First-principles data

rhombohedral ordered Y2SiSe0.5S0.5 (space group R3m, rhombohedral) | r²SCAN | crystal density: 4.398 g/cm^3 | average nearest-neighbour interatomic distance: 2.867 Å | lattice parameter along the a axis: 4.027 Å | lattice constant c: 84.32 Å | mean distance d_avg of the 6 nearest atoms from the Si site: 2.839 Å
tetragonal NiPdHg2 (space group P4/mmm, tetragonal) | r²SCAN | crystal density: 14.19 g/cm^3 | average nearest-neighbour interatomic distance: 2.811 Å | lattice parameter along the a axis: 4.233 Å | lattice constant c: 3.699 Å | mean distance d_avg of the 12 nearest atoms from the Ni site: 2.872 Å
Cd2SnS3 (space group P-3m1) | r²SCAN | crystal density: 5.594 g/cm^3 | average nearest-neighbour interatomic distance: 2.771 Å | lattice parameter along the a axis: 3.954 Å | lattice constant c: 9.641 Å | mean distance d_avg of the 6 nearest atoms from the S site: 2.793 Å
Na3LaAs2 (space group P-3m1) | r²SCAN | crystal density: 4.140 g/cm^3 | average nearest-neighbour interatomic distance: 2.927 Å | lattice parameter along the a axis: 4.718 Å | lattice constant c: 7.442 Å | avg. 1NN shell distance (Na site): 3.058 Å
tetragonal Sc5AgSe8 (space group I-4, tetragonal) | HSE06 | crystal density: 4.857 g/cm^3 | average nearest-neighbour interatomic distance: 2.644 Å | lattice parameter along the a axis: 9.187 Å | lattice constant c: 7.813 Å | mean distance d_avg of the 8 nearest atoms from the Sc site: 2.940 Å
tetragonal Sr2Ti2As2OF2 (space group I4/mmm, tetragonal) | r²SCAN | crystal density: 4.955 g/cm^3 | average nearest-neighbour interatomic distance: 2.369 Å | lattice parameter along the a axis: 4.034 Å | lattice constant c: 19.55 Å | mean distance d_avg of the 4 nearest atoms from the As site: 2.701 Å; vs measured: a = 4.049 Å
In3AlAs4 (space group R-3m) | r²SCAN | crystal density: 6.391 g/cm^3 | average nearest-neighbour interatomic distance: 2.765 Å | lattice parameter along the a axis: 3.947 Å | lattice constant c: 38.77 Å | mean distance d_avg of the 6 nearest atoms from the As site: 2.796 Å
TiNiCo6 (space group P4/mmm), P4/mmm order with 33% unlike pairs | PBEsol | crystal density: 8.819 g/cm^3 | average nearest-neighbour interatomic distance: 2.441 Å
CsCl-type NiHf | PBEsol | crystal density: 12.68 g/cm^3 | average nearest-neighbour interatomic distance: 2.722 Å | lattice parameter along the a axis: 3.144 Å | mean distance d_avg of the 8 nearest atoms from the Hf site: 2.722 Å
monoclinic ordered Zn2SnS1.5Se1.5 (space group Cm, monoclinic) | PBEsol | crystal density: 4.324 g/cm^3 | average nearest-neighbour interatomic distance: 2.386 Å | lattice parameter along the a axis: 24.63 Å | unit cell dimension b: 3.843 Å | lattice constant c: 6.757 Å | angle between the a and c axes of the conventional cell: 92.73 deg
cubic RuRhP (space group F-43m, cubic) | r²SCAN | crystal density: 9.317 g/cm^3 | average nearest-neighbour interatomic distance: 2.387 Å | lattice parameter along the a axis: 5.512 Å | mean distance d_avg of the 4 nearest atoms from the Rh site: 2.387 Å
rhombohedral IrRu6 (space group R-3m, rhombohedral) | r²SCAN | crystal density: 13.88 g/cm^3 | average nearest-neighbour interatomic distance: 2.666 Å | lattice parameter along the a axis: 2.682 Å | lattice constant c: 46.01 Å | mean distance d_avg of the 12 nearest atoms from the Ru site: 2.680 Å
hexagonal GdPdGe (space group P-62m, hexagonal) | PBEsol | crystal density: 9.703 g/cm^3 | average nearest-neighbour interatomic distance: 2.753 Å | lattice parameter along the a axis: 7.164 Å | lattice constant c: 3.884 Å | mean distance d_avg of the 12 nearest atoms from the Ge site: 3.007 Å
tetragonal ordered BaMg0.75Cd0.25 (space group P4/mmm, tetragonal) | r²SCAN | crystal density: 3.733 g/cm^3 | average nearest-neighbour interatomic distance: 3.738 Å | lattice parameter along the a axis: 4.334 Å | lattice constant c: 17.40 Å | mean distance d_avg of the 8 nearest atoms from the Cd site: 3.681 Å
rhombohedral PbLa2ZrO6 (space group R32, rhombohedral) | r²SCAN | crystal density: 6.383 g/cm^3 | average nearest-neighbour interatomic distance: 2.181 Å | lattice parameter along the a axis: 6.227 Å | lattice constant c: 15.62 Å | mean distance d_avg of the 6 nearest atoms from the La site: 2.423 Å
tetragonal Ti2GeAs3 (space group P-4m2, tetragonal) | r²SCAN | crystal density: 6.509 g/cm^3 | average nearest-neighbour interatomic distance: 2.647 Å | lattice parameter along the a axis: 3.577 Å | lattice constant c: 7.838 Å | mean distance d_avg of the 9 nearest atoms from the Ti site: 2.723 Å
ScZr2NbC4 (space group Cmmm) | r²SCAN | crystal density: 6.144 g/cm^3 | average nearest-neighbour interatomic distance: 2.291 Å
monoclinic Pb2LaTaO6 (space group C2/m, monoclinic) | HSE06 | crystal density: 8.847 g/cm^3 | average nearest-neighbour interatomic distance: 2.119 Å | lattice parameter along the a axis: 10.04 Å | unit cell dimension b: 5.886 Å | lattice constant c: 6.301 Å | angle between the a and c axes of the conventional cell: 123.2 deg
tetragonal Sr2HfSe4 (space group I4/mmm, tetragonal) | HSE06 | crystal density: 5.421 g/cm^3 | average nearest-neighbour interatomic distance: 2.708 Å | lattice parameter along the a axis: 5.112 Å | lattice constant c: 15.70 Å | mean distance d_avg of the 9 nearest atoms from the Sr site: 3.452 Å
trigonal ordered Cd0.125Mg0.875S0.75Se0.25 (space group P3m1, trigonal) | r²SCAN | crystal density: 2.759 g/cm^3 | average nearest-neighbour interatomic distance: 2.466 Å | lattice parameter along the a axis: 4.068 Å | lattice constant c: 26.57 Å | mean distance d_avg of the 4 nearest atoms from the Cd site: 2.533 Å
tetragonal Pd6NiSn (space group P4/mmm, tetragonal) | r²SCAN | crystal density: 11.28 g/cm^3 | average nearest-neighbour interatomic distance: 2.736 Å | lattice parameter along the a axis: 5.548 Å | lattice constant c: 3.902 Å | mean distance d_avg of the 12 nearest atoms from the Sn site: 2.790 Å
cubic ordered Cd0.75Zn0.25Te (space group P-43m, cubic) | PBEsol | crystal density: 5.822 g/cm^3 | average nearest-neighbour interatomic distance: 2.708 Å | lattice parameter along the a axis: 6.386 Å | mean distance d_avg of the 4 nearest atoms from the Te site: 2.767 Å
W3TaS2Se4Te2 (space group P3m1), P3m1 order with 8% unlike pairs | r2SCAN+D3(BJ) | crystal density: 8.860 g/cm^3 | average nearest-neighbour interatomic distance: 2.541 Å | lattice parameter along the a axis: 3.361 Å | lattice constant c: 52.42 Å
K2TaAlO6 (space group Fm-3m), -1.5% uniaxial strain along [001] | r²SCAN | crystal density: 5.371 g/cm^3 | average nearest-neighbour interatomic distance: 2.080 Å | shortest K–neighbor distance in the first coordination shell: 2.746 Å | longest K–neighbour distance in the first coordination sphere: 2.772 Å | mean ε_trans: 0.360 %